DFT results

Within HSE06, the molybdenum oxide MoO₃ (P4mm, tetragonal) is found to have a calculated least direct gap of 2.05 eV. Measurements on MoO3 (orthorhombic alpha-MoO3, Pnma) find a smallest direct gap of 3.2 eV (nanostructure, diffuse reflectance spectroscopy).

RbCs₃SiTe₄ (P4̄3n, cubic) (without spin polarization) was studied in r²SCAN+rVV10, where its calculated least direct gap equals 2.27 eV.

Within HSE06, V₂RhIn₅Zn₄O₁₈ (C2/m, monoclinic) is found to have a calculated least direct gap of 2.61 eV and an energy above competing phases of 31 meV/atom.

Within HSE06, BaWO3F2 (P21) is found to have a calculated least direct gap of 5.14 eV, a calculated band gap with spin-orbit coupling of 5.02 eV, a density of 5.74 g/cm³ and an energy above competing phases of 19 meV/atom.

Within HSE06, the titanium tungsten molybdenum oxide TiWMoO₈ (P2₁, monoclinic) is found to have a calculated least direct gap of 2.97 eV.

Within HSE06, the sodium protactinium oxide NaPa₃O₈ (Pm3̄m, cubic) is found to have a calculated least direct gap of 4.28 eV, a density of 9.29 g/cm³ and an energy above competing phases of 15 meV/atom.

anatase-type SnO2 (I41/amd) was studied in HSE06, where its calculated least direct gap equals 3.95 eV, its calculated band gap with spin-orbit coupling equals 3.47 eV, its density equals 6.17 g/cm³ and its energy above competing phases equals 67 meV/atom. Experimentally, SnO2 (phase not stated) has a density of 6950 kg/m³ (tetragonal). Experimentally, SnO2 (rutile, P42/mnm) has a band gap of 3.8 eV (powder, UV-vis-NIR diffuse reflectance). Experimentally, SnO2 (tetragonal, P42/mnm) has a band gap of 3.6 eV.

AlLiSiS₄ (I222, orthorhombic) was studied in HSE06, where its calculated least direct gap equals 4.99 eV.

Within r²SCAN+U, the cadmium zinc molybdenum oxide CdZnMo₃O₈ (P6₃mc, hexagonal) is found to have a calculated least direct gap of 2.40 eV.

Ag3PSe4 (Pmn21) was studied in HSE06, where its calculated least direct gap equals 1.58 eV.

Within HSE06, the platinum titanium oxide PtTiO₄ (P2₁/m, monoclinic) is found to have a calculated least direct gap of 2.55 eV.

Within HSE06, the platinum tin oxide PtSnO₄ (P2/c, monoclinic) is found to have a calculated least direct gap of 2.45 eV.